Calculated properties

ordered Mg0.4Cd0.6S in R-3m, No. 166 (+2% biaxial strain parallel to (10-10), zero out-of-plane strain) was studied in SCAN0, where its calculated band gap equals 2.9 eV. Within AM05, antiperovskite Ca3NBi in Pm-3m (at 0.5 GPa) is found to have a calculated band gap of 0.3 eV. Within DFT (LDA), Sc4SnC2Sb in P-6m2, No. 187 is found to have a calculated band gap of 0.0 eV. Within PBEsol+DMFT, Ti4ZnInO2 in P-6m2, No. 187 (-2.4% biaxial strain parallel to (10-10)) is found to have a calculated band gap of 0.0 eV. Within DFT-r2SCAN, Sr4YSc7O16 in Pm, No. 6 (P = 8 GPa) is found to have a calculated band gap of 4.0 eV. Hf2TiS3Se3 in R3 was studied in rVV10, where its calculated band gap equals 0.2 eV. LiTiPdAl in F-43m, No. 216 (in the LiZrPdAl lattice) was studied in DFT-HSE06, where its calculated band gap equals 0.9 eV. Pt3TeS2Se3 in Cm (-3% uniaxial strain along [010]) was studied in rVV10, where its calculated band gap equals 0.0 eV. Measurements on AgRhO2 (R-3m) find a band gap of 1.7 eV (powder, diffuse reflectance). AgRhO2 in P6_3/mmc, No. 194 was studied in M05-2X, where its calculated band gap equals 5.6 eV. WPdPt in Cmcm, No. 63 was studied in WC, where its calculated band gap equals 0.0 eV. Within DFT-HSE06, MnAl2S2Se2 in P1 is found to have a calculated band gap of 3.4 eV. Within vdW-DF-C09, Ga3AlN2P2 in P3m1 (-0.75% uniaxial strain along [11-20]) is found to have a calculated band gap of 0.0 eV. As measured, AgCuS (room-temperature orthorhombic (beta), Cmc21) has a band gap of 0.9 eV (optical diffuse reflectance). AgCuS (silver copper sulfide) in Cmcm, No. 63 was studied in N12, where its calculated band gap equals 0.6 eV. Within DFT (LDA), AuAlS2 in Pccm is found to have a calculated band gap of 1.2 eV. Within sX-LDA, B3PAsSb in P3m1, No. 156 (P = 4 GPa) is found to have a calculated band gap of 0.7 eV. Li2BaS2 in I4/mmm was studied in r2SCAN0, where its calculated band gap equals 3.9 eV. Within HSE12s, Cd3PbSn2Se4Te2 in C2, No. 5 is found to have a calculated band gap of 0.3 eV. Within GW (G0W0 from HSE06), SrMgS2O8 in R-3 (on the lattice of BaMgS2O8) is found to have a calculated band gap of 9.2 eV. Within DFT (LDA), Ga5AlPAs5 in P3m1 is found to have a calculated band gap of 0.6 eV. Measurements on InSe (R3m) find a band gap of 1.35 eV (layered bulk crystal, polytype not specified, optical transmission). Within r2SCANh, gamma-InSe in R3m is found to have a calculated band gap of 1.2 eV. TiGeO4 in P2_1/c, No. 14 was studied in DFT-HSE06, where its calculated band gap equals 3.2 eV. Within HSE12s, HfSnGe2O8 in I-4, No. 82 is found to have a calculated band gap of 4.7 eV. Rb4BeP2 in R-3m, No. 166 was studied in LDA (VWN), where its calculated band gap equals 0.7 eV. Within M08-SO, KAuSe2 in P4/mbm, No. 127 is found to have a calculated band gap of 3.6 eV. Experiment gives unstrained RbAgZnS2 (alloy, I4/mmm) a band gap of 2.05 eV (UV-vis diffuse reflectance). Within DFT-HSE06, RbAgZnS2 in C2/c, No. 15 (in the RbNaZnS2 lattice) is found to have a calculated band gap of 2.1 eV. Within DFT-PBEsol, Li2HgSiS2Se2 in C2 is found to have a calculated band gap of 1.5 eV. Al4CN2O in I-42m, No. 121 was studied in DFT-HSE06, where its calculated band gap equals 3.0 eV. CaVO2 in R-3m, No. 166 was studied in DFT-HSE06 (remark: not the ground state), where its calculated band gap equals 1.8 eV. Within DFT-HSE06, LaAg2Al3 in P6/mmm, No. 191 is found to have a calculated band gap of 0.0 eV. Within HISS, EuLaPd2Sb2 in P-3m1 is found to have a calculated band gap of 0.0 eV. Within B1WC, In2Al4P3Sb3 in P3m1, No. 156 (-1% biaxial strain parallel to (11-20)) is found to have a calculated band gap of 0.4 eV. Li2TiO3 in Cmmm was studied in DFT-r2SCAN, where its calculated band gap equals 2.5 eV.